DFT results

Calculations on a neutral vacant Sn site (Va_Sn) in Ti6Sn2O [#225] (36-atom cell) with DFT-r2SCAN yield a N(E) within ~0.4 eV of E_F of 0.946 states/eV per atom.
Calculations on a CoOsF6(11-20) slab [#148] (13.0 Å film) with vdW-DF2 (remark: doubtful: it includes the strain energy of another functional's geometry) yield a γ_surf of 0.62 J m-2.
Experimentally, Sn3O4 (P21/c) has a band gap of 2.46 eV (powder, nanostructure, UV-vis diffuse reflectance). Calculations on Sn-site Cu (Cu_Sn) (6-fold site) in Sn3O4 [#14] (1 in 12) with rVV10 (remark: doubtful: the moment doesn't fit the electron count, so bands are partly filled on this k-mesh) yield a computed maximum gap around the Fermi energy of 1.337 eV and a computed energy gap between occupied and unoccupied states of 0.000 eV.
With HSE06+D3, we obtain for Bi2SSeTe [P21/m] a volume of 30.4 Å^3/atom.
With DFT-PBEsol, we obtain for the (11-20) surface of CdIn4Sb4S [R3m] (4.5 Å film) an ionization potential (IP) of 4.92 eV.
With EV93, we obtain for a (001)-oriented film of FeNi2 (about 9 Å thick, with Pt for the outermost Fe) a vacuum work function of 4.44 eV.
With DFT-r2SCAN, we obtain for an IrRhCoAl3(110) slab [#99] (6.2 Å film) a γ_surf of 2.21 J m-2.
Calculations on Al-site Pb (Pb_Al) in YGaAl2 [#123] (1 in 16) with r²SCAN+SOC (remark: doubtful: it includes the strain energy of another functional's geometry) yield a ΔE_sub of 0.53 eV.
With MS-PBEl, we obtain for a neutral N-on-Cl antisite defect (N_Cl) in H6CoN2Cl2 [#74] (44-atom cell, from the pure elements) (remark: doubtful: it includes the strain energy of another functional's geometry) an E_form of 3.76 eV.
Calculations on Cs2NiH4 [#139] with DFT (LDA) yield a volume of 20.2 Å^3/atom.
Calculations on Se-site Sb (Sb_Se) in ordered Cd0.5Zn0.5Se [#122] (1 in 16) with MACE-MPA-0+D3(BJ) (machine-learned potential) yield a ΔE_sub of 1.90 eV.
Calculations on In substituting for Zn (6-fold site) in Ti3Zn3N [Fd-3m] (1 in 12) with DFT-PBEsol yield a ΔE_sub of 0.55 eV.
With DFT-PBEsol, we obtain for ordered Zr1.5Ti0.5Ni2InSb [#5] an E_f of -0.63 eV/atom.
With MACE-MPA-0 (machine-learned potential), we obtain for S-site I (I_S) (site 3 of 3) in Cu2SiS3 [#43] (1 in 12) a ΔE_sub of 1.64 eV.
With DFT-PBEsol, we obtain for NbPdAu7 [#44] a computed energy band gap of 0.00 eV.
Calculations on a BaGdO2(11-20) slab [#166] (5.3 Å film) with DFT-HSE06 yield a computed energy band gap of 0.00 eV.